Simulation summary

r2SCAN gives cubic Pb₃GeO in Pm3̄m a V/N of 25 A^3/atom.
r2SCAN gives tetragonal La₄PS₇ in P4̄m2 a V/N of 23 A^3/atom.
r2SCAN predicts that hexagonal Zn₄Mg₆Sr in P6̄m2 has a V/N of 21 A^3/atom.
r2SCAN predicts that hexagonal Pd₅Mo in P6̄2m has a V/N of 15 A^3/atom.
PBEsol predicts that trigonal Co₃Fe₇ in P3m1 (remark: doubtful: it relaxed to a cell whose proportions differ from the given one's by over 8%) has a V/N of 10 A^3/atom.
HSE06 predicts that rhombohedral BaSiO₃ in R3̄m has a V/N of 12 A^3/atom.
r2SCAN predicts that tetragonal HoAs₂O₄Cl in P4/mmm has a V/N of 14 A^3/atom.
PET-OMat-S (machine-learned potential) predicts that tetragonal Al₃Cr in I4/mmm has a V/N of 14 A^3/atom.
PBEsol gives orthorhombic In₄Cu₂AsPSe₄ in C222 a V/N of 25 A^3/atom.
PBEsol predicts that orthorhombic NiRu₃ in Pmm2 has a V/N of 13 A^3/atom.
r2SCAN predicts that orthorhombic Hf₃GeO in Cmcm (uniaxial [100] strain of +1.2%) has a V/N of 16 A^3/atom.
Experimentally, unstrained Sr2CuF6 (Cmce) has a volume of 14.88 Å³/atom (diffraction). PBEsol predicts that Sr2CuF6 in Cmce (+1% uniaxial strain along [100]) has a V/N of 15 A^3/atom.
In the lab, C5Cl3MnO5Sn (P21/c) shows a volume of 20.69 Å³/atom (diffraction). r²SCAN+rVV10 gives C5Cl3MnO5Sn in P21/c a V/N of 19 A^3/atom.
SevenNet-0 (machine-learned potential) predicts that orthorhombic GaPt₂Sc₃ in Immm (biaxially strained by -1% in the (010) plane) has a V/N of 19 A^3/atom.
r2SCAN gives Ti10ON in P-1 a V/N of 15 A^3/atom.
Experimentally, NbKO3 (Amm2) at ambient pressure has a volume of 12.94 Å³/atom (diffraction). HSE06 gives orthorhombic NbKO₃ (external pressure of 5 GPa) a V/N of 12 A^3/atom.
PBEsol gives MnAu6Zn in C2/m a V/N of 16 A^3/atom.
PBEsol gives tetragonal SnCdPb₂Te₄ in P4/mmm (57% unlike-species pairs, P4mm ordering) a V/N of 31 A^3/atom.
PBEsol gives rhombohedral Ga₂Zn₃Se₆ in R3 (biaxially strained by -2% in the (101̄0) plane) a V/N of 23 A^3/atom.
In experiments on MoO3 (Pnma), the volume is 12.68 Å³/atom (293 K, diffraction). PET-OMAD-S (machine-learned potential) gives hexagonal MoO₃ in P6₃ a V/N of 12 A^3/atom.
Experiment gives BiTe (Fm-3m) a volume of 33.85 Å³/atom (diffraction). PBEsol gives BiTe in Fm-3m a V/N of 33 A^3/atom.
LDA gives rhombohedral CsIF₆ in R3̄ a V/N of 17 A^3/atom.
In experiments on unstrained AlCuO2 (R-3m), the volume is 10.04 Å³/atom (diffraction). PET-OMAD-S+D3(BJ) (machine-learned potential) predicts that delafossite AlCuO₂ in R3̄m (uniaxial [11̄00] strain of +2%) has a V/N of 10 A^3/atom.
r2SCAN gives tetragonal InZn₂Sb₂ in I4/mmm (biaxially strained by +2.4% in the (110) plane) a V/N of 26 A^3/atom.